1. orthorhombic Ni3IrFe2B6 (No. 38): DFT-r2SCAN (remark: doubtful: it includes the strain energy of another functional's geometry) formation enthalpy -0.22 eV atom⁻¹
2. monoclinic ordered Cs0.5K1.5Se3 (No. 8): PET-MAD-S 1.6 (machine-learned potential) formation enthalpy -0.97 eV atom⁻¹
3. trigonal GeTaCSn (No. 156): DFT-PBEsol formation enthalpy 0.66 eV atom⁻¹
4. RbKTa2O6 (Amm2): DFT-PBE formation enthalpy -2.72 eV atom⁻¹
5. L12 Al3Y: r2SCAN+rVV10 formation enthalpy -0.45 eV atom⁻¹; vs experimental value: Al3Y (P63/mmc): formation enthalpy -186 kJ/mol (give or take 0.019, at 298 K, by high-temperature Calvet calorimetry)
6. tetragonal TiHfPb2O6 (No. 99): DFT-r2SCAN (remark: doubtful: it includes the strain energy of another functional's geometry) formation enthalpy -2.74 eV atom⁻¹
7. In4PAs3 (I-42m): PBE+D3(BJ) formation enthalpy -0.19 eV atom⁻¹
8. monoclinic SnMg2SiO6 (No. 9): DFT-r2SCAN (remark: doubtful: it includes the strain energy of another functional's geometry) formation enthalpy -2.61 eV atom⁻¹
9. Cu4PbP10 (R3m): WC (remark: doubtful: it includes the strain energy of another functional's geometry) formation enthalpy -0.14 eV atom⁻¹
10. rhombohedral In3YO6 (No. 146): DFT (LDA) (remark: doubtful: it includes the strain energy of another functional's geometry) formation enthalpy -2.31 eV atom⁻¹
11. hexagonal MoNbS2Se2 (No. 187): DFT-PBE (remark: doubtful: it includes the strain energy of another functional's geometry) formation enthalpy -0.84 eV atom⁻¹
12. CaSbI (Fmmm): DFT (LDA) formation enthalpy -1.06 eV atom⁻¹
13. orthorhombic Bi2Pt2YK (No. 25): DFT-PBE formation enthalpy -0.49 eV atom⁻¹
14. monoclinic Al2CdMgSc2O8 (No. 6): MACE-MPA-0 (machine-learned potential) formation enthalpy -2.98 eV atom⁻¹
15. cubic perovskite AlBiO3 (No. 221): MACE-MPA-0+D3(BJ) (machine-learned potential) formation enthalpy -2.28 eV atom⁻¹
16. tetragonal VRuFeO6 (No. 102): PBE+U formation enthalpy -1.84 eV atom⁻¹
17. tetragonal Cu3Sn5O8 (No. 99): DFT-r2SCAN (remark: doubtful: it includes the strain energy of another functional's geometry) formation enthalpy -1.04 eV atom⁻¹
18. monoclinic TiZr5N6 (No. 12): DFT (LDA) formation enthalpy -2.23 eV atom⁻¹
19. rhombohedral ZrSSe (No. 160): DFT (LDA) formation enthalpy -1.36 eV atom⁻¹
20. tetragonal ordered In0.5Al0.5Sb (No. 115): PET-OMAD-S+D3(BJ) (machine-learned potential) formation enthalpy 0.00 eV atom⁻¹
21. LaMnSi (P4/nmm): DFT-PBEsol formation enthalpy -0.52 eV atom⁻¹
22. tetragonal PbAl2SrO6 (No. 123): DFT-PBEsol (remark: doubtful: it includes the strain energy of another functional's geometry) formation enthalpy -2.25 eV atom⁻¹
23. orthorhombic PdLi2Se2 (No. 71): SevenNet-l3i5 (machine-learned potential) formation enthalpy -0.81 eV atom⁻¹
24. LiNbO3 (C2/m): DFT-PBEsol formation enthalpy -2.63 eV atom⁻¹; vs experimental value: LiNbO3 (R3c): formation enthalpy -1338 kJ/mol